crystal, space group, theory, volumetric elastic modulus [GPa], modulus of rigidity [GPa], Young's modulus E [GPa], observed
Cd2SiO4, Fddd, r2SCAN meta-GGA, 130, 46, 122, "bulk modulus = 119.2 GPa (single crystal, 298 K, single-crystal X-ray diffraction in a diamond-anvil cell to 9.51 GPa)"